DFT results

In experiments on unstrained SnPbO3 (Fd-3m), the volume is 15.39 Å³/atom (diffraction). We ran AM05 on SnPbO3 (space group Amm2, No. 38) ((001)-plane biaxial strain: -2.4%) and found that its volume is 14 Å³/atom. Measurements on unstrained WC (P-6m2) find a volume of 10.38 Å³/atom (diffraction). When WC (tungsten carbide) (space group P63mc, No. 186) ((0001)-plane biaxial strain: +1.2%) is calculated with DFT (LDA), the volume is 12 Å³/atom. In the lab, Na2CuP (Cmcm) shows a volume of 20.05 Å³/atom (diffraction). We ran DFT-PBEsol on Na2CuP (space group Cmcm, No. 63) and found that its volume is 19 Å³/atom. As measured, unstrained VC (Fm-3m) has a volume of 9.14 Å³/atom (diffraction). When B1 vanadium carbide ((001)-plane biaxial strain: -1%) is calculated with DFT-PBEsol, the volume is 9 Å³/atom. We ran PBE+D4 on MgZn2O3 (space group P-3m1, No. 164) and found that its volume is 10 Å³/atom. We ran PET-OMAD-S (machine-learned potential) on HfZr2CN2 (space group C2) (C2 order with 50% unlike pairs) and found that its volume is 12 Å³/atom. We ran MACE-MPA-0 (machine-learned potential) on W2MoN3 (space group Amm2) (+1.5% biaxial strain in the (010) plane) and found that its volume is 10 Å³/atom. Measurements on ZnTe (F-43m) find a volume of 28.22 Å³/atom (diffraction). We ran rSCAN on rock-salt ZnTe (space group Fm-3m) and found that its volume is 23 Å³/atom.